C3 Ir1 N3 Sr3 in P6₃/m, hexagonal was studied in DFT (r2SCAN), where its E_f equals -0.77 eV per atom.

Al2 P1 Sb1 in R3m, rhombohedral was studied in DFT (r2SCAN), where its E_f equals -0.41 eV per atom.

the Sc-Os-Pt compound Sc₈OsPt₂ in C2/m, monoclinic was studied in DFT (r2SCAN), where its E_f equals -0.71 eV per atom.

Al2 Ge1 Se1 in I4̄2d, tetragonal was studied in hybrid DFT (HSE06), where its E_f equals -0.43 eV per atom.

Within r²SCAN+U, Cs4FeMo3O12 in Cc is found to have an E_f of -2.10 eV per atom.

copper aluminum selenide (CuAl₂Se₄) in I4̄, tetragonal was studied in r²SCAN+rVV10, where its E_f equals -0.72 eV per atom.

As1 Bi1 Se3 in Pnma, orthorhombic was studied in HSE06+D3, where its E_f equals -0.24 eV per atom.

Within DFT (r2SCAN), cadmium aluminum oxide (Cd₃AlO₄) in I4̄2m, tetragonal is found to have an E_f of -1.73 eV per atom.

Within r²SCAN+rVV10, BeGeP2 in I-42d is found to have an E_f of -0.34 eV per atom.

MnFeGaO4 in Imma was studied in r²SCAN+U, where its E_f equals -1.99 eV per atom.

Within r²SCANh, Al1 B6 O18 Sr6 Y1 in R3̄, rhombohedral is found to have an E_f of -3.17 eV per atom.

wurtzite-derived Zn₃WN₄ was studied in HSE06+D3, where its E_f equals -0.29 eV per atom.

Measurements on YOF (R-3m) find a formation enthalpy of -1235 kJ/mol (powder, 298 K, oxide melt drop solution calorimetry). Within r²SCAN+rVV10, rhombohedral YOF in R-3m is found to have an E_f of -4.27 eV per atom.

Within DFT (r2SCAN), barium platinum phosphide (BaPt₆P₂) in Pa3̄, cubic is found to have an E_f of -0.71 eV per atom.

Within HSE06+D3, lanthanum silver tin sulfide (La₃AgSnS₇) in P6₃, hexagonal is found to have an E_f of -1.78 eV per atom.

Y4ZrN5 in I4/mmm was studied in DFT (r2SCAN), where its E_f equals -1.95 eV per atom.